DFT results

| formula | space group | system | functional | remark | result | experiment |
|---|---|---|---|---|---|---|
| K2CuFeH6 | P4/mmm | - | DFT (PBE) | - | atomic volume 11.3 Å³/atom | - |
| ordered Na0.75Li0.25S | P-6m2 | -3% axial strain in the [0001] direction | DFT (r2SCAN) | - | computed E_g^dir 1.635 eV | - |
| Al3P2As | P3m1 | - | r2SCAN+D3(BJ)-ATM | - | static ε_r 9.7 | - |
| AgSn | P-6m2 | - | DFT (PBEsol) | without LO-TO splitting | maximum zone-center phonon frequency (no LO-TO splitting) 138 1/cm | - |
| ordered Si0.5Ge0.5 | P6_3/mmc | - | DFT (PBE) | - | atomic volume 18.3 Å³/atom | - |
| ordered W0.5Mo0.5N | Pmm2 | (010) plane strained biaxially by -1% | PBE+SOC | - | density of states N(E) averaged over approximately E_F ± 0.2 eV 0.500 states/eV per atom; average band velocity magnitude at E_F 5.587 10⁵ m/s | - |
| FeNi | Fmmm | +1% axial strain in the [100] direction | SevenNet-0 (machine-learned potential) | - | atomic volume 11.3 Å³/atom | unstrained FeNi (P4/mmm): volume 11.49 Å³/atom (diffraction) |
| tetradymite-type Sb2SeTe2 | R-3m | -1.6% biaxial strain in the (0001) plane | PET-OMat-S+D3(BJ) (machine-learned potential) | - | atomic volume 29.5 Å³/atom | unstrained Sb2SeTe2 (R-3m): volume 30.32 Å³/atom (302 K, diffraction) |
| Cd3Au | Pm-3m | - | PET-OMAD-S (machine-learned potential) | - | heat of formation -0.12 eV atom⁻¹ | - |
| IrPbPAs | P3m1 | (0001) plane strained biaxially by -2% | PET-OMat-S (machine-learned potential) | - | E(ε) − E(0) 2.941 meV/atom; direction-averaged in-plane stress σ_ip (positive for tension) -0.917 GPa | - |
| Ga3PAs2 | P3m1 | - | revPBE | - | CBM effective mass 0.03 m_0 | - |
| PtHfSe2Te2 | P2/m | under an applied pressure of 1 GPa | r2SCAN+rVV10 | - | density of states N(E) averaged over approximately E_F ± 0.2 eV 0.180 states/eV per atom | - |
| NbP | P-6m2 | -0.75% biaxial strain in the (10-10) plane | SCAN | - | density of states N(E) averaged over approximately E_F ± 0.2 eV 0.253 states/eV per atom; average band velocity magnitude at E_F 3.377 10⁵ m/s; E(ε) − E(0) 2.233 meV/atom; direction-averaged in-plane stress σ_ip (positive for tension) -2.802 GPa | - |
| cesium sodium lanthanum chloride | P4/mmm | under an applied pressure of 8 GPa | DFT (LDA) | doubtful | harmonic mean of the directional hole effective masses 2.808 m_0 | - |
| SnZrSr2O6 | I4/m | (110) plane strained biaxially by +2% | PBE+SOC | doubtful | harmonic mean of the directional hole effective masses 2.005 m_0 | - |
| AlCuNi | F-43m | using the PtCuAl cell parameters | DFT (PBEsol) | - | density of states N(E) averaged over approximately E_F ± 0.2 eV 0.595 states/eV per atom; average band velocity magnitude at E_F 6.629 10⁵ m/s; largest on-site spin moment 0.000 Bohr magnetons | - |